Computed values

Q: What does MACE-MPA-0 (machine-learned potential) give for CrTaNb4N6 (P3m1)?
A: The volume is 10.6 Å³ per atom.

Q: What does DFT-LDA give for Nb2MnSi6 (C222) (+2% equibiaxial strain in (001))?
A: The density of states within about 0.2 eV of the Fermi level is 0.342 states/eV per atom, the spin polarisation near the Fermi level is -21.50 % and the largest spin moment on one atom is 0.809 μB.

Task: estimate the DFT (PBE) result for GeBi2Te4 (I-4m2).
Answer: volume 34.8 Å³ per atom
In experiments on GeBi2Te4 (R-3m), the volume is 29.61 Å³/atom (diffraction).

Task: estimate the rigid-ion Morse (force field) result for Li2TiO3 (lithium metatitanate) (C2/c) (-1.6% equibiaxial strain in (001)).
Answer: volume 8.7 Å³ per atom

Q: What does mBJ give for TiSiC2 (P63mc) (biaxially strained by +3% in the (0001) plane, cell otherwise fixed)?
A: The hole mass (harmonic mean over directions) is 0.730 m_e.

Q: What does DFT (PBE) give for Co4Ti4Si7 (I4/mmm)?
A: The volume is 12.8 Å³ per atom.

Task: estimate the GW (G₀W₀@PBE) result for zincblende cadmium monosulfide.
Answer: calculated smallest direct gap 2.209 eV
Experimentally, it has a band gap of 2.4 eV (sphalerite).

Q: What does DFT (PBE) give for alpha-gallium(III) arsenate (P3121) (+2% equibiaxial strain in (0001))?
A: The energy relative to the unstrained cell is 1.589 meV/atom and the mean in-plane stress, positive in tension is 1.111 GPa.

Q: What does DFT (PBEsol) give for Ni2O2Se (I41md) (at a pressure of 4.5 GPa)?
A: The net moment is 0.35 μB per atom.

Task: estimate the r2SCAN meta-GGA result for HfZr3S8 (Cmmm).
Answer: density 4.848 g/cm³, mean distance to the nearest neighbour 2.667 Å, lattice constant a 8.540 Å, lattice constant b 12.50 Å, lattice constant c 4.547 Å and mean distance from the S site to its 4 nearest neighbours 2.703 Å

Task: estimate the PET-OMAD-S (machine-learned potential) result for Al2SbBi (R3m).
Answer: volume 30.5 Å³ per atom

Task: estimate the MACE-MPA-0+D3(BJ) (machine-learned potential) result for Se5O (C2) (remark: without LO-TO splitting).
Answer: top optical phonon 476 cm⁻¹

Task: estimate the DFT (PBE) result for V2NbTa2C5 (Cm).
Answer: lattice constant a 10.28 Å, lattice constant b 3.094 Å, lattice constant c 7.580 Å, density 9.768 g/cm³, mean distance to the nearest neighbour 2.124 Å and β of the conventional cell 119.5 °

Task: estimate the PET-MAD-S 1.6 (machine-learned potential) result for W3Mo2Si10 (Fmmm).
Answer: lowest optical phonon at the zone centre (negative if imaginary) 105.9 cm⁻¹

Task: estimate the r2SCAN meta-GGA result for C14 ZrMn2 (P63/mmc).
Answer: density of states within about 0.4 eV of the Fermi level 0.864 states/eV per atom, spin polarisation near the Fermi level 16.15 % and largest spin moment on one atom 2.273 μB

Task: estimate the PET-OMAD-S+D3(BJ) (machine-learned potential) result for Cd3Bi2S2Cl8 (C2/m).
Answer: volume 24.6 Å³ per atom

Q: What does DFT (PBEsol) give for InCl (Cmcm) (-2.4% uniaxial strain along [010])?
A: The volume is 27.3 Å³ per atom.
When unstrained InCl (P213) is measured, the volume is 29.56 Å³/atom (diffraction).

Q: What does HSE06@PBE give for BaCaYBiO6 (F-43m) (on the lattice of BaCaYSbO6)?
A: The calculated band gap is 4.42 eV.

Task: estimate the PET-OMAD-S (machine-learned potential) result for InBN2 (P3m1).
Answer: lowest optical phonon at the zone centre (negative if imaginary) 190.2 cm⁻¹

Task: estimate the r2SCAN+D3(BJ) result for TiSn3Se8 (P2/m) (+0.75% equibiaxial strain in (100)).
Answer: longest distance from Sn to its first shell of neighbours 2.721 Å and strain normal to the (100) plane -0.751 %

Q: What does PET-OMat-S (machine-learned potential) give for Al3P2As (Imm2)?
A: The shear modulus (Hill average) is 44.05 GPa and the Young's modulus (Hill average) is 111.0 GPa.

Q: What does PBE+D4 give for InGaNSb (Pm)?
A: The energy of formation is 0.07 eV per atom.

Task: estimate the DFT-LDA result for CuFeSeTe (Pmm2).
Answer: net moment 0.71 μB per atom

Q: What does DFT-LDA give for δ′-dititanium nitride (I41/amd) (biaxially strained by -2.4% in the (001) plane, cell otherwise fixed)?
A: The density of states within about 0.2 eV of the Fermi level is 0.389 states/eV per atom.